According to HSE06+D3(BJ), α-beryllium dibromide has a calculated lowest direct bandgap of 6.721 eV. At the HSE06 level, BaGaGe in P-6m2 shows a DOS near EF (about ±0.2 eV) of 0.365 states/eV per atom and a ⟨vF⟩ of 6.896 10⁵ m/s. At the vdW-DF-C09 level, InGaZnO4 in R3m (+2% biaxial strain in the (0001) plane) shows a strain energy of 7.165 meV/atom and a direction-averaged in-plane stress σip (positive for tension) of 4.540 GPa. At the SCAN+rVV10 level, RuTi2Zr2 in R-3m shows a DOS near EF (about ±0.2 eV) of 0.701 states/eV per atom. At the PBEsol level, InMg2Rh4Zr in P4/mmm (remark: doubtful: the average over energy may be far from the value at the Fermi level itself, and can even change the other way) shows a DOS near EF (about ±0.2 eV) of 0.229 states/eV per atom. At the LDA level, Br2Li4NNa in R-3m shows an average electron effective mass of 0.31 m_0. According to PBEsol, Al4InPSb4 in I-4 has a ΔHf of -0.18 eV per atom. At the HSE06 level, Ge4PbS2SnTe4 in Cm (biaxial ε∥ = -1.5%, (001) plane) shows a lowest optical-branch frequency at the BZ center (negative for an imaginary mode) of 43.25 cm-1. At the PBEsol level, Ta5V in Cmmm (+0.75% biaxial strain in the (010) plane) shows a mean atomic volume of 17.1 Å3/atom. At the r²SCAN level, Li2GaBTe4 in I-4 shows a ΔHf of -0.50 eV per atom. At the HSE06 level, PbPt5 in Cmmm (remark: without LO-TO splitting) shows a maximum zone-center phonon frequency (no LO-TO splitting) of 171 cm-1. At the r²SCAN level, I2SSr4Te in P2/m shows a crystal density of 4.568 g/cm^3, a mean nearest-neighbor separation of 3.131 Å, a lattice parameter a of 7.966 Å, a cell parameter along the b axis of 4.549 Å, a lattice constant c of 8.093 Å and a β (conventional cell) of 108.8 degrees. At the DSH level, Ruddlesden–Popper K2O7SrTa2 shows a calculated lowest direct bandgap of 5.617 eV. At the HSE06 level, Al3N2Sb in I-4m2 shows a mean atomic volume of 15.5 Å3/atom. According to PET-MAD-S 1.6 (machine-learned potential), dicopper selenide in Pn-3m (remark: without LO-TO splitting) has a maximum zone-center phonon frequency (no LO-TO splitting) of 325 cm-1. At the PBEsol level, double perovskite Cs2NaScBr6 in Fm-3m shows a one-third of the trace of the high-frequency dielectric tensor of 3.409, a long-wavelength index of refraction (isotropic average) of 1.846, an optical anisotropy Δn (ne − no) of 0.000 and a lowest optical-branch frequency at the BZ center (negative for an imaginary mode) of 13.06 cm-1. According to LDA, ordered Rb0.8K0.2H in R-3m (under biaxial strain of -3% in the (0001) plane, other dimensions fixed) has a calculated band gap of 2.37 eV. At the HSE06 level, CaInVF6 in P312 (-1.5% uniaxial strain along [0001]) shows a mean atomic volume of 18.2 Å3/atom. According to r²SCAN+rVV10, CdNi4Pd2Zn5 in I4/mmm has a DOS near EF (about ±0.4 eV) of 0.352 states/eV per atom and an alloy formation enthalpy from the P4/mmm parent compounds PdNi2Zn3 and PdNi2Cd3 of 24.76 meV/atom. At the PBEsol+U level, GdOSbTa in P4/nmm shows a net magnetic moment μ of 1.74 Bohr magnetons per atom. According to r²SCAN+D3(BJ)-ATM, PdMgSn in F-43m has a DOS near EF (about ±0.2 eV) of 0.409 states/eV per atom and a ⟨vF⟩ of 10.38 10⁵ m/s. At the PBEsol level, ordered Mg0.4Zn0.6O in I4/mmm shows a calculated band gap of 1.55 eV. As measured, Mg0.4Zn0.6O (alloy, wurtzite, P63mc) has an optical gap of 4.35 eV (film, 298 K, approximate, excitonic absorption edge, barrier layers, optical transmittance). At the MACE-MPA-0+D3(BJ) (machine-learned potential) level, O6SrTe2 in R3 shows an elastic constant C44 of 28.19 GPa, a maximum phonon frequency at Γ (simulation cell) of 674.5 cm-1 and a VRH Poisson's ratio of 0.379. According to PBEsol, AlAsCdS in R3m (remark: doubtful) has a one-third of the trace of the high-frequency dielectric tensor of 7.899 and a long-wavelength index of refraction (isotropic average) of 2.811. At the LDA level, O3PdSr in P6_322 shows a hole conductivity effective mass (directional harmonic mean) of 2.338 m_0. At the r²SCAN+rVV10 level, CaFe4Ge4Sr in Cmmm shows a ΔHf of -0.28 eV per atom. At the r²SCAN level, H4PdPtRb4 in Cmmm shows an average electron effective mass of 0.36 m_0. At the PET-MAD-S 1.6+D3(BJ) (machine-learned potential) level, zinc aluminum selenide in I-42m (biaxial ε∥ = -1%, (110) plane) shows a mean atomic volume of 23.1 Å3/atom. Experimentally, unstrained ZnAl2Se4 (I-4) has a volume of 23.58 Å³/atom (diffraction). According to PET-OMAD-S (machine-learned potential), H2HfSe in R3m has a mean atomic volume of 11.6 Å3/atom. At the HSE06+D3(BJ) level, 1T-niobium(IV) telluride in P-3m1 shows a DOS near EF (about ±0.2 eV) of 0.489 states/eV per atom and a ⟨vF⟩ of 5.929 10⁵ m/s. According to DD-RSH-CAM+SOC, AlF6NaTl2 in Fm-3m has a calculated lowest direct bandgap of 7.237 eV. At the r²SCAN level, Cu2GeHgSe2Te2 in Fmm2 shows a ΔHf of -0.21 eV per atom.